Simulation summary

S (P3_221) by HSE06@PBE -> theoretical minimum direct energy gap 3.094 eV
AlYO3 (R32) by HSE06@PBE -> theoretical minimum direct energy gap 6.087 eV
ordered Ge0.5Si2.5N4 (I-4) by PW91 -> theoretical minimum direct energy gap 3.507 eV
TaScO4 (Pc), biaxially strained by +2% in the (010) plane by PBE -> theoretical minimum direct energy gap 3.140 eV
TiSi2O6 (C2), biaxially strained by +1.6% in the (001) plane by HSEsol -> theoretical minimum direct energy gap 6.026 eV
clinopyroxene MgCaSi2O6, biaxially strained by -1% in the (001) plane by LDA -> theoretical minimum direct energy gap 5.343 eV
NbVRb2O6 (Fm-3m), lattice fixed to that of Rb2TaNbO6 by HSE06 -> theoretical minimum direct energy gap 1.490 eV
ordered W0.75Mo0.25O3 (Amm2), uniaxial strain ε = +2.4% along [010] by PBE0@PBE -> theoretical minimum direct energy gap 2.576 eV
HfSnO4 (Pmn21), at 2 GPa by r²SCAN -> theoretical minimum direct energy gap 2.794 eV
YSi2TaO8 (I-4m2) by PBEsol -> theoretical minimum direct energy gap 3.434 eV
AlGaO3 (R3), biaxially strained by +1.5% in the (0001) plane by HSE06@PBE -> theoretical minimum direct energy gap 4.984 eV [expt.: AlGaO3 (alloy, R-3c): band gap 6.45 eV (film, XPS energy-loss onset)]
Hf3S4Se2, 2D sheet by GLLB-SC -> theoretical minimum direct energy gap 1.849 eV
low quartz (SiO2) by HSE06@PBE -> theoretical minimum direct energy gap 7.970 eV [expt.: SiO2 (P42/mnm): optical gap 8.75 eV (single crystal, 290 K, optical absorption threshold)]
cubic CaZrO3 (Pm-3m), started as Pm-3m by GW (G₀W₀@PBE) -> theoretical minimum direct energy gap 5.145 eV
ordered Rb2Zn0.5Hg0.5Cl4 (Pm) by LDA -> theoretical minimum direct energy gap 2.922 eV
Cd2AsBr (R3m) by PBE0 -> theoretical minimum direct energy gap 0.302 eV
ordered SnS0.25Se0.25Te0.5 (Pm) by LDA -> theoretical minimum direct energy gap 0.300 eV
ordered MoS0.5Se1.5, 2D sheet by HSE06@PBE -> theoretical minimum direct energy gap 2.114 eV
In2Sc2YN5 (Immm), (100) in-plane biaxial strain of +2%, no out-of-plane cell relaxation by PBE -> theoretical minimum direct energy gap 1.132 eV
In2Ca3P4 (Pnnm) by PBE0@PBE -> theoretical minimum direct energy gap 2.136 eV
trigonal Se, [11-20] axis strained by +2%, remaining dimensions unchanged by HSE06@PBE -> theoretical minimum direct energy gap 1.736 eV [expt.: unstrained Se (P3221): smallest direct gap 1.95 eV (at an unstated temperature)]
Sc2AlGaSiO8 (Cm), -1% biaxial strain in the (010) plane by r2SCAN+D3(BJ) -> theoretical minimum direct energy gap 4.431 eV
β-MnO2 (P4_2/mnm), shear strain of +6.75% between the [100] and [001] directions by SCAN -> theoretical minimum direct energy gap 0.480 eV [expt.: unstrained MnO2 (β, P42/mnm): band gap 0.26 eV]
ordered GeSe0.5Te0.5 (Cm), [010] axis strained by +1.5%, remaining dimensions unchanged by HSE06@PBE -> theoretical minimum direct energy gap 0.979 eV